formula & space group & case & measured & functional & remark & result \\
\hline
rhombohedral InGaAl5P7 & R3m, No. 160 & (0001) in-plane biaxial strain of +2% & - & GGA-PBEsol & - & electron band mass 0.35 m_e \\
monoclinic Pb2SrCaSe4 & P2/m, No. 10 & - & - & PET-MAD-S 1.6 (machine-learned potential) & without LO-TO splitting & top zone-centre optical mode 182 1/cm \\
monoclinic MoSn3S6Se2 & C2/m, No. 12 & under 3 GPa & - & r²SCAN & - & calculated Eg 0.00 eV \\
monoclinic Cu3AgCd2Si2Se4Te4 & C2, No. 5 & - & - & TASK & - & electron band mass 0.15 m_e \\
hexagonal NbSe2 & P63/mmc, No. 194 & (0001) in-plane biaxial strain of -2% & unstrained NbSe2 (P-6m2): volume 21.56 Å³/atom (diffraction) & r2SCAN+D3(BJ) & - & mean atomic volume 21.0 Å^3/atom \\
1T-VSe2 & P-3m1, No. 164 & under 0.5 GPa & - & DFT-LDA & - & total magnetic moment per atom 0.13 μB per atom \\
trigonal TiMo2CrN4 & P3m1, No. 156 & - & - & r²SCAN & - & density 7.625 g/cm³; mean nearest-neighbour (NN) spacing 2.111 Å; length of lattice vector a 2.833 Å; c 10.90 Å; average nearest-neighbor distance at the 6-coordinate Ti site 2.108 Å \\
rhombohedral TiNb2AlC3 & R3m, No. 160 & - & - & OFR2 & doubtful: it includes the strain energy of another functional's geometry & enthalpy of formation -0.43 eV atom⁻¹ \\
Cd2Al2SiGeO8F2 & C2 & - & - & SevenNet-0+D3(BJ) (machine-learned potential) & - & Voigt–Reuss–Hill shear modulus 55.21 GPa; modulus of elasticity (Hill average) 144.3 GPa; Poisson's ratio from the Hill-averaged bulk and shear moduli 0.307; longitudinal sound speed in the polycrystalline material 6.227 km s⁻¹; vt (polycrystal) 3.285 km s⁻¹; Debye characteristic temperature from elastic data 490.7 K \\
tetragonal CdFeRh4Al2 & P4/mmm, No. 123 & - & - & GGA-PBEsol & - & total magnetic moment per atom 0.55 μB per atom \\
monoclinic SnPd2SbBi2 & Cm, No. 8 & - & - & GGA-PBEsol & - & lowest ω_opt(Γ) (< 0 if imaginary) 51.96 1/cm \\
triclinic C6H6Cl6FeO9Ru2 & P-1, No. 2 & under 1.5 GPa & - & r2SCAN+rVV10 & - & maximum local spin moment 3.488 μ_B \\
BiOF & - & sheet & - & GGA-PBEsol & - & enthalpy of formation -1.78 eV atom⁻¹ \\
tetragonal Zr3Fe2Au & P4/mmm, No. 123 & - & - & PET-OMat-S (machine-learned potential) & - & mean atomic volume 17.4 Å^3/atom \\
Mg2CdSn3O6 & Cm & - & - & GGA-PBEsol & - & enthalpy of formation -1.69 eV atom⁻¹ \\
cubic Pt2Li & Fd-3m, No. 227 & - & volume 18.29 Å³/atom (diffraction) & r2SCAN+SOC & - & mean atomic volume 16.7 Å^3/atom \\